compound; space group; system; functional; heat of formation [eV atom⁻¹]; lab value
L12 Rh₃Zr; -; -; vdW-DF-cx; -0.7; -
tetragonal neodymium tetraboride; P4/mbm; -; GGA-PBE; -0.6; formation enthalpy -0.552 eV per atom (give or take 0.016, at 298 K)
half-Heusler titanium cobalt antimonide; F4̄3m; -; HSE06+D3; -0.6; -
B1 lithium chloride; -; on the r2SCAN structure; RPA; -2.1; formation enthalpy -2.12 eV/atom (single crystal, 298 K)
C14 Laves phase Fe₂Nb; P6₃/mmc; -; vdW-DF-cx; -0.2; formation enthalpy -14.7 kcal/mol, or -0.212 eV/atom (298 K)
double perovskite NbInSr₂O₆; P2₁/c; -; r2SCAN+D4; -2.9; -
γ-CuI; F-43m; -; r2SCAN-L; -0.2; formation enthalpy -67.8 kJ/mol (marshite, 298 K)
corundum-type Ta₂Mg₄O₉; -; -; GGA-PBEsol; -2.9; -
rhombohedral YCsTe₃O₈; R3̄; -; GGA-PBE; -1.7; -
orthorhombic Ga₂EuSe₄; Fddd; -; GGA-PBEsol; -1.0; -
α-beryllium sulphate; -; -; vdW-DF3-opt2; -1.9; formation enthalpy -1200.8 kJ/mol (tetragonal, 298 K)
Td-tungsten telluride; -; -; r2SCAN+rVV10, corrected for spin-orbit coupling; -0.1; formation enthalpy -38 kJ/mol (single crystal, 298.15 K, fluorine combustion calorimetry)